Calculated properties

DFT-HSE06 predicts that Li₄RaSb₂ (lithium radium antimonide) (R3̄m) has a unit-cell parameter a of 4.789 angstrom, a c-axis length of 26.90 angstrom, a calculated density of 4.636 g/cm^3, a nearest-neighbor distance averaged over all atoms of 2.923 angstrom, a distance from antimony to the closest atom in its first coordination shell of 2.784 angstrom and a maximum distance from Sb to its first-shell neighbors of 3.031 angstrom.
rVV10 gives BrCl (Cm) a unit-cell parameter a of 8.433 angstrom, a c-axis length of 5.950 angstrom, a calculated density of 3.052 g/cm^3, a nearest-neighbor distance averaged over all atoms of 2.288 angstrom and an average distance from Br to the nearest atom of 2.288 angstrom.
DFT-r2SCAN predicts that B₄P₃Sb (Amm2) (-0.75% uniaxial strain along [100]) has a unit-cell parameter a of 3.306 angstrom, a b of 6.685 angstrom, a c-axis length of 9.486 angstrom, a calculated density of 4.086 g/cm^3, a nearest-neighbor distance averaged over all atoms of 1.989 angstrom and a distance from boron to the closest atom in its first coordination shell of 1.923 angstrom.
DFT-r2SCAN predicts that rhombohedral BiBa₂SbO₆ (-1% biaxial strain in the (0001) plane) has a unit-cell parameter a of 6.019 angstrom, a c-axis length of 14.88 angstrom, a calculated density of 7.484 g/cm^3, a nearest-neighbor distance averaged over all atoms of 2.177 angstrom and a lattice strain perpendicular to the (0001) planes of 1.008 %. Experimentally, unstrained BiBa2SbO6 (R-3) has a = 6.059, c = 14.781 Å (diffraction).
DFT-r2SCAN predicts that LiFeCl₄ (lithium iron chloride) (I4̄) has a unit-cell parameter a of 5.568 angstrom, a c-axis length of 10.38 angstrom, a calculated density of 2.110 g/cm^3 and a nearest-neighbor distance averaged over all atoms of 2.234 angstrom.
DFT-r2SCAN gives Sc2AsTe (P63/mmc) (-1% biaxial strain in the (0001) plane) a unit-cell parameter a of 3.937 angstrom, a c-axis length of 13.45 angstrom, a calculated density of 5.380 g/cm^3, a nearest-neighbor distance averaged over all atoms of 2.763 angstrom, a distance from tellurium to the closest atom in its first coordination shell of 2.974 angstrom and a maximum distance from Te to its first-shell neighbors of 2.974 angstrom.
rVV10 gives Hf2SSe3 (C2/m) a unit-cell parameter a of 13.88 angstrom, a b of 3.763 angstrom, a c-axis length of 13.02 angstrom, a calculated density of 6.889 g/cm^3, a nearest-neighbor distance averaged over all atoms of 2.644 angstrom and an angle between the a and c axes of the conventional cell of 117.5 deg.
DFT-r2SCAN gives SnGe₃ (tin germanide) (R3m) a unit-cell parameter a of 4.180 angstrom, a c-axis length of 40.99 angstrom, a calculated density of 5.406 g/cm^3 and a nearest-neighbor distance averaged over all atoms of 2.521 angstrom.